First-principles data

1. NbZr₂VSi₄ (Pmmm): PBE crystallographic density Dx 5.609 g/cm^3, average nearest-neighbour interatomic distance 2.608 Å, lattice parameter along the a axis 3.694 Å, b 4.623 Å, lattice constant c 7.604 Å, ⟨dNN⟩ (V site, 4-fold coordination) 2.539 Å
2. InGa2AlO6 (R3): SevenNet-0 (machine-learned potential) formation energy from the elements -2.05 eV atom⁻¹
3. double perovskite NbYBa₂O₆, +0.5% biaxial strain in the (111) plane: PBE strain energy 0.537 meV/atom, mean in-plane stress (negative in compression) 1.163 GPa
4. wurtzite AlSb, -0.75% biaxial strain in the (10-10) plane: PET-MAD-S 1.6+D3(BJ) (machine-learned potential) (remark: without LO-TO splitting) highest-frequency Γ mode without LO–TO splitting 335 1/cm [experiment: unstrained AlSb (F-43m): highest zone-centre phonon 319 cm⁻¹ (infrared reststrahlen reflectivity)]
5. Al2PAs (R3m): RPBE mh* (harmonic average over directions) 0.294 mₑ
6. Cr7PtO12 (R-3): PBE+U magnetic moment 1.00 μ_B/atom
7. GeSiN₂O (Cm), +3% uniaxial strain along [010], other dimensions held: CHGNet 0.3.0+D3(BJ) (machine-learned potential) strain energy 5.503 meV/atom, uniaxial stress (tension positive) 4.687 GPa
8. HfZrPbSrO₆ (Pm): PBE (remark: doubtful) electron effective mass 1.14 mₑ
9. ScAlO3 (R3c): optB88-vdW (remark: doubtful: it includes the strain energy of another functional's geometry) formation energy from the elements -3.60 eV atom⁻¹
10. GaAl2As3 (P3m1): HSE06@PBE computed band gap 1.91 eV
11. fcc Mg: PBEsol volume 22.6 Å^3/atom [experiment: Mg (P63/mmc): volume 23.24 Å³/atom (diffraction)]
12. PtSi (Pm3̄m): PBE K0 184 GPa
13. GeSc₂Se₂Te₂ (I4̄m2), -0.75% biaxial strain in the (001) plane: PBEsol strain energy 1.603 meV/atom, mean in-plane stress (negative in compression) -1.286 GPa
14. HfC (R3m), +1.2% biaxial strain in the (11-20) plane: PBEsol strain energy 2.202 meV/atom, mean in-plane stress (negative in compression) 2.029 GPa
15. L10 PtZn (P4/mmm), -3.6% biaxial strain in the (001) plane: PBE lattice parameter along the a axis 2.771 Å, lattice constant c 3.714 Å, crystallographic density Dx 15.16 g/cm^3, average nearest-neighbour interatomic distance 2.700 Å, shortest Pt nearest-neighbour distance 2.700 Å, maximum distance from Pt to its first-shell neighbors 2.771 Å [experiment: unstrained PtZn (P4/mmm): a = 2.864, c = 3.51 Å (diffraction)]
16. TaTiC₂ (P4/mmm): PBE crystallographic density Dx 9.768 g/cm^3, average nearest-neighbour interatomic distance 2.201 Å, lattice parameter along the a axis 3.125 Å, lattice constant c 4.402 Å, ⟨dNN⟩ (Ta site, 6-fold coordination) 2.207 Å